Calculated properties

Calculations on ZnCoHf (Cmcm) (+1.5% uniaxial strain along [100]) with SevenNet-l3i5 (machine-learned potential) (remark: without LO-TO splitting) yield a highest optical phonon frequency at Γ of 246 cm⁻¹. With PET-OMAD-S (machine-learned potential), we obtain for SnSrS<sub>2</sub> (Cm) (remark: without LO-TO splitting) a highest optical phonon frequency at Γ of 218 cm⁻¹. With r2SCAN meta-GGA, we obtain for antiperovskite SnCa<sub>3</sub>O (Pm-3m) (remark: without LO-TO splitting) a highest optical phonon frequency at Γ of 297 cm⁻¹. With SevenNet-0 (machine-learned potential), we obtain for Rh<sub>3</sub>BaGe<sub>2</sub> (P6/mmm) (remark: without LO-TO splitting) a highest optical phonon frequency at Γ of 208 cm⁻¹. With rVV10, we obtain for SbAlSe<sub>3</sub> (R3m) (remark: without LO-TO splitting) a highest optical phonon frequency at Γ of 301 cm⁻¹. Calculations on TlAgI<sub>2</sub> (I4/mcm) (at 4 GPa) with DFT (PBEsol) (remark: without LO-TO splitting) yield a highest optical phonon frequency at Γ of 155 cm⁻¹. Calculations on TaSi<sub>2</sub>C<sub>3</sub> (P6<sub>3</sub>mc) with MACE-MPA-0 (machine-learned potential) (remark: without LO-TO splitting) yield a highest optical phonon frequency at Γ of 743 cm⁻¹. Calculations on Pt<sub>2</sub>Hf<sub>2</sub>Se<sub>7</sub>Te (P3m1) (at 4 GPa) with rVV10 (remark: without LO-TO splitting) yield a highest optical phonon frequency at Γ of 219 cm⁻¹. With DFT (PBEsol), we obtain for CdZnTe2 (Pmm2) (+1% biaxial strain in the (001) plane) (remark: without LO-TO splitting) a highest optical phonon frequency at Γ of 184 cm⁻¹. With HSEsol, we obtain for L12 Ir<sub>3</sub>Sc (remark: without LO-TO splitting) a highest optical phonon frequency at Γ of 268 cm⁻¹. Calculations on BiPb<sub>2</sub>Sr (P4/mmm) (+1.6% biaxial strain in the (110) plane, other dimensions held) with PET-OMat-S (machine-learned potential) (remark: without LO-TO splitting) yield a highest optical phonon frequency at Γ of 109 cm⁻¹. With DFT (PBEsol), we obtain for Mn<sub>2</sub>SrNAs (Cmcm) (remark: without LO-TO splitting) a highest optical phonon frequency at Γ of 735 cm⁻¹. Calculations on In<sub>2</sub>PBi (R3m) (on the lattice of In2PSb) with N12 (remark: doubtful: differences from other cells or methods may come from unequal k-meshes, smearings or other settings; without LO-TO splitting) yield a highest optical phonon frequency at Γ of 328 cm⁻¹. Calculations on PdNi2AgSn2 (Cmmm) (+1.6% biaxial strain in the (100) plane) with DFT (PBEsol) (remark: without LO-TO splitting) yield a highest optical phonon frequency at Γ of 233 cm⁻¹. Measurements on unstrained MgCO3 (R-3c) find a highest zone-centre phonon of 1446 cm⁻¹ (single crystal, Raman). With DFT (PBEsol), we obtain for MgCO<sub>3</sub> (P321) (+2% uniaxial strain along [0001]) (remark: without LO-TO splitting) a highest optical phonon frequency at Γ of 1451 cm⁻¹. With HSE06 hybrid DFT, we obtain for PdOsP (F-43m) (on the lattice of OsPdAs) (remark: without LO-TO splitting) a highest optical phonon frequency at Γ of 264 cm⁻¹.